Computed values

We ran evGW0@r2SCAN on KNaMgTe₂ in I-4m2 and found that its computed minimum direct band gap is 3.374 eV.
We ran DFT-HSE06 on Al₄GaNAs₄ in I-4 and found that its computed minimum direct band gap is 1.970 eV and its reciprocal of the direction-averaged inverse hole effective mass is 0.717 m_0.
When HgBiOS in C2 is calculated with DFT-PBEsol, the computed minimum direct band gap is 1.793 eV.
As measured, unstrained TiO2 (anatase, I41/amd) has a smallest direct gap of 3.98 eV (experiment quoted from earlier work). When bronze-phase titanium dioxide (+1.5% uniaxial deformation along [001]) is calculated with DFT-HSE06, the computed minimum direct band gap is 4.575 eV.
We ran DFT-HSE06 on RaPdF₆ in R-3m and found that its computed minimum direct band gap is 4.373 eV.
When LuNbO₄ (lutetium niobate) in C2/m is calculated with vdW-DF-C09, the computed minimum direct band gap is 3.479 eV.
We ran DD-PBE0 on GeAsSe in Pnna (biaxially strained by -1.5% in the (001) plane) and found that its computed minimum direct band gap is 2.363 eV.
In the lab, unstrained TaNO (C2/m) shows a smallest direct gap of 2.59 eV (powder, optical). When γ-TaNO (-1.5% uniaxial deformation along [001]) is calculated with DFT-r2SCAN, the computed minimum direct band gap is 2.850 eV.
When Be2AuGaSe4 in I-42m is calculated with M06-2X, the computed minimum direct band gap is 4.915 eV.
We ran DFT-HSE06 on CaHfGeO₅ in C2/c and found that its computed minimum direct band gap is 5.704 eV.
We ran DFT-HSE06 on Li₂AlF₅ in P4/mmm and found that its computed minimum direct band gap is 8.161 eV.
When Au₂InScSe₃S in P1 is calculated with DFT-HSE06, the computed minimum direct band gap is 1.968 eV.